Computed values

[GGA-PBEsol] Pb3S2Se [No. 71], (001) surface, 19.0 Å thick layer: mean nearest-neighbor separation = 2.862 Å, slab thickness between the outermost nuclei = 16.79 Å, smallest interatomic separation = 2.783 Å
[r2SCAN meta-GGA] Li2ZrTeO6 [R3], Cu substituting for Li (site 2 of 2), 1 in 8: substitution energy = 3.5 eV
[MACE-MPA-0+D3(BJ) (machine-learned potential)] Th2S3-type Ti2O3 [No. 62], (100) surface, 7.8 Å thick layer: surface energy γ = 1.2 J m⁻²
[GGA-PBEsol] Sn3AuPtGe5 [No. 1]: DOS near E_F (about ±0.4 eV) = 0.376 states/eV per atom, excess enthalpy over a mechanical mixture of C222 PtAuSn8 and C222 PtAuGe8 = 8.233 meV per atom
[GGA-PBE] AuPd [No. 166], +0.8% in-plane biaxial strain, (0001)-oriented (pseudocubic {111}) (remark: doubtful): DOS near E_F (about ±0.4 eV) = 0.677 states/eV per atom
[PET-OMAD-S+D3(BJ) (machine-learned potential)] BiSbSe3 [No. 160]: wavenumber of the lowest-lying optical phonon at the Brillouin zone centre (negative if imaginary) = 52.28 cm^-1
[GGA-PBE] BiPd [P63/mmc], (10-10) surface, 11.2 Å film: electron work function = 4.2 eV
[PBEsol+D3(BJ)] Na2H [No. 164], v_H (q = 0), cell size N_atoms = 27: DOS near E_F (about ±0.4 eV) = 0.210 states/eV per atom
[r2SCAN+rVV10] BCT-ZnO, N_O, +3% (001) epitaxial strain, dopant fraction 1/16: largest atomic spin magnetic moment = 0.367 μ_B
[PBE+D3(BJ)] ordered Ta0.5Nb0.5SSe [No. 8]: atomic volume = 20 A^3/atom
[r2SCAN meta-GGA] rock-salt BaS, (110) surface, 13.7 Å thick layer (remark: doubtful: it includes the strain energy of another functional's geometry): surface energy γ = 0.7 J m⁻²
[GGA-PBEsol] WHfO4 [No. 65], Ta_W, 1 in every 4 substituted: DOS near E_F (about ±0.4 eV) = 0.515 states/eV per atom
[MACE-MPA-0 (machine-learned potential)] ordered Tl3Ta0.5Nb0.5Se4 [No. 215]: formation energy per atom = -0.6 eV/atom
[GGA-PBEsol] In6PAs5 [P3m1], neutral In vacancy (site 1 of 6), 36-atom cell: total magnetic moment per cell = 0.997 μ_B, largest atomic spin magnetic moment = 0.142 μ_B
[HSE06@PBE] Al2GaP3 [No. 156], (11-20) surface, 5.8 Å thick layer: ionization potential = 6.1 eV
[DFT-LDA] MnCo2 [P-3m1], (0001) surface, 17.9 Å film (remark: doubtful: it includes the strain energy of another functional's geometry): surface energy γ = 2.7 J m⁻²
[r2SCAN meta-GGA] ordered Sn0.5Ge0.5N [No. 46], (010) surface, 3.8 Å thick layer: surface energy γ = 1.2 J m⁻²
[PET-MAD-S 1.6 (machine-learned potential)] Al4CuRh [No. 97]: bulk modulus B = 112 GPa
[HSE06@PBE] Ca2AsCl [No. 156]: theoretical largest E_g near the Fermi energy = 2.385 eV, theoretical highest occupied to lowest unoccupied eigenvalue gap = 2.385 eV
[GGA-PBE] ordered Sc0.4In0.2Al0.4N [No. 160]: formation energy per atom = -1.1 eV/atom
[GGA-PBE] NbRuO4 [No. 65], (100) surface, 13.0 Å thick layer (remark: doubtful: it includes the strain energy of another functional's geometry): surface energy γ = 0.9 J m⁻²
[PET-OMat-S (machine-learned potential)] FeMnSe2 [No. 164], (11-20) surface, 7.6 Å thick layer: surface energy γ = 0.4 J m⁻²
[GGA-PBE] AlGa2Sb3 [No. 156], (11-20) surface, 6.6 Å thick layer: surface energy γ = 0.5 J m⁻²
[GGA-PBE] marcasite-type RuAs2: atomic volume = 17 A^3/atom [observed: volume 16.61 Å³/atom (diffraction)]
[r2SCAN+D3(BJ)] ordered Sn0.5Ge0.5Se2 [No. 164], Se_Ge (q = 0), cell size N_atoms = 24: average outward displacement of the defect's nearest neighbors = 0.078 Å, maximum host-atom displacement = 0.080 Å
[r2SCAN meta-GGA] In7AlAs6Sb2 [Pm], neutral As vacancy (site 6 of 6), 32-atom cell, from the pure elements: energy of formation = 2.6 eV
[B3LYP] ordered W0.5Mo0.5O3 [No. 129]: theoretical largest E_g near the Fermi energy = 1.618 eV, theoretical highest occupied to lowest unoccupied eigenvalue gap = 1.618 eV
[GGA-PBEsol] Sn2Li7 [No. 65], (100) surface, 9.7 Å thick layer: surface energy γ = 0.6 J m⁻²
[WC] PdSe2 [Pa-3], (001) surface, 12.4 Å film: theoretical VBM–CBM gap = 0.0 eV [observed: bulk PdSe2 (Pbca): band gap 0.4 eV (powder, resistivity)]
[PBE+D3(BJ)] TiSn2S6 [C2/m]: atomic volume = 21 A^3/atom
[PBEsol+D3(BJ)] ordered In0.2Ga0.2Al0.6As [No. 44], (100) surface, 8.1 Å thick layer: ionization potential = 5.0 eV
[PBE+D3(BJ)] ordered LiCl0.5Br0.5 [No. 123]: formation energy per atom = -1.9 eV/atom